First-principles data

GGA-PBEsol gives YScTaNbO8 (P2) (remark: doubtful) a conduction-band effective mass of 2.80 m0.
PET-OMat-S (machine-learned potential) gives As3BiNi4P4 (P1, no. 1) a formation energy of -0.22 eV/atom.
DFT-LDA predicts that neutral Si_Ti in SiTi (Cmmm, no. 65) (32-atom cell) has a DOS within ~0.4 eV of E_F of 0.627 states/eV per atom.
Experimentally, BN (hexagonal (h-BN), P63/mmc) has a smallest direct gap of 6.4 eV (film, 300 K, photocurrent spectroscopy). HSE06@PBE gives a BN(110) slab (F-43m, no. 216) (7.7 Å film) a calculated lowest direct bandgap of 4.647 eV.